orthorhombic Ta₂Nb₂CN in Imm2 by PET-OMat-S (machine-learned potential) → V/N 14 Å^3/atom
CuAu-ordered CuAlSe₂ in P4̄m2, +0.8% [110] uniaxial strain by vdW-DF-cx (remark: doubtful: differences from other cells or methods may come from unequal k-meshes, smearings or other settings) → total energy per atom referenced to zero strain 0.305 meV/atom
tetragonal intermetallic NiAg₂In in I4/mmm by MACE-MPA-0 (machine-learned potential) → incompressibility 99 GPa
trigonal sodium lithium yttrium phosphide (NaLi₂YP₂) in P3̄m1 by HSE06 → V/N 17 Å^3/atom
V2CSn in R-3m by SG4 → enthalpy of formation -0.4 eV atom⁻¹
tetragonal CdZnSSe in P4̄m2, lattice fixed to that of MgZnSSe by RS-DDH+SOC → calculated smallest valence-to-conduction band gap at the same k-point 2.287 eV; vs measured: Cd0.5Zn0.5S0.5Se0.5 (wurtzite, P63mc): band gap = 2.43 eV (film, 300 K, optical transmission)
monoclinic Mg₃GeC₂N₆ in C2/m by PBEsol (remark: doubtful: it relaxed to a cell whose proportions differ from the given one's by over 8%) → V/N 12 Å^3/atom
cubic intermetallic ScCuIn in F4̄3m by r2SCAN → enthalpy of formation -0.3 eV atom⁻¹